Calculated properties

compound, symmetry, system, method, remark, calculated band-gap energy [eV], observed
CaTl2I4 (calcium thallium iodide), C2/m, -1.2% uniaxial strain parallel to [010], GW (G0W0@r2SCAN), -, 3.91, -
WMoSn intermetallic, I4/mmm, under biaxial strain of +1% in the (001) plane, r2SCAN, -, 0.00, -
YLuGe2O7, C2, -, r2SCAN+D3(BJ), "doubtful: the cells may differ in a second way, such as a distortion that only some of them made, so their differences needn't come from the stated change", 4.57, -
InB3P2Sb2, C2, -, HSE06, -, 0.55, -
calcium zirconium trioxide, R-3, -, PBEsol, -, 4.80, -
ordered Mg0.4Cd0.6Te, R-3m, -, HSE06, -, 0.00, "Mg0.4Cd0.6Te (alloy, F-43m): band gap 2.35 eV (film, 5 K)"
Y3ZnGa3Ge2 (yttrium zinc gallium germanide), P-62m, -, HSE12, -, 0.00, -
Cr2InB2 (chromium indium boride), Cmmm, -, LDA, -, 0.00, -
SrThCl6 (strontium thorium chloride), R-3, strained +2.25% in shear between [11-20] and [0001], MS0, -, 5.25, -
Ga2Al2BN5, Imm2, -, HSE06, -, 4.24, -
SnSi2 (tin silicide), Imm2, lattice fixed to that of GeSi2, HSE06, -, 0.49, -
NbPd2, I4/mmm, -, HSE06, -, 0.00, -